Computed values

Task: estimate the HSE12s result for the (010) surface of Ti2Te3 in C2/m (3.7 Å film).
Answer: calculated Eg^dir 1.294 eV

Task: estimate the MS-B86bl result for tetragonal GeSi4 (101) in I41/amd, No. 141 (H-terminated 11.5 Å slab).
Answer: calculated Eg^dir 1.283 eV

Task: estimate the HSE12 result for the (100) surface of Cs2PtF4Cl2 in I4/mmm (7.0 Å film).
Answer: calculated Eg^dir 4.391 eV

Q: What does DFT (LDA) give for rhombohedral PbSnSSe (11-20) in R3m, No. 160 (film thickness 8.4 Å) (remark: doubtful: the cells may differ in a second way, such as a distortion that only some of them made, so their differences needn't come from the stated change)?
A: The calculated Eg^dir is 1.062 eV.

Task: estimate the BEEF-vdW result for orthorhombic SnGeO4 (100) in Pmmm, No. 47 (film thickness 7.6 Å).
Answer: calculated Eg^dir 0.502 eV

Task: estimate the HSE06@PBE result for a 2D sheet of monoclinic WMoSSe3 in P21/m, No. 11 (2 layers thick).
Answer: calculated Eg^dir 2.005 eV

Task: estimate the DFT (LDA) result for monoclinic In3Ga2P5 (100) in C2, No. 5 (film thickness 13.5 Å).
Answer: calculated Eg^dir 1.146 eV

Task: estimate the HISS+SOC result for monoclinic La2CrO6 (001) in C2/c, No. 15 (film thickness 4.0 Å).
Answer: calculated Eg^dir 4.637 eV
In experiments on bulk La2CrO6 (C2/c), the band gap is 2.39 eV (powder, diffuse reflectance absorption edge).

Task: estimate the r²SCAN+D3(BJ) result for a 2D sheet of orthorhombic LaAt3 in Cmcm, No. 63 (2 layers thick).
Answer: calculated Eg^dir 1.987 eV

Q: What does DFT (LDA) give for monoclinic BeP2 (100) in P21/c, No. 14 (film thickness 7.9 Å)?
A: The calculated Eg^dir is 1.117 eV.

Task: estimate the DFT-PBEsol result for monoclinic Ga5PAs2Sb2 in Cm, No. 8 (remark: doubtful: the gap is so narrow that the bands may be crossed or inverted).
Answer: calculated Eg^dir 0.129 eV

Task: estimate the DFT-HSE06 result for monoclinic PbCd2ZnSe4 (010) in Cm, No. 8 (film thickness 4.2 Å).
Answer: calculated Eg^dir 3.224 eV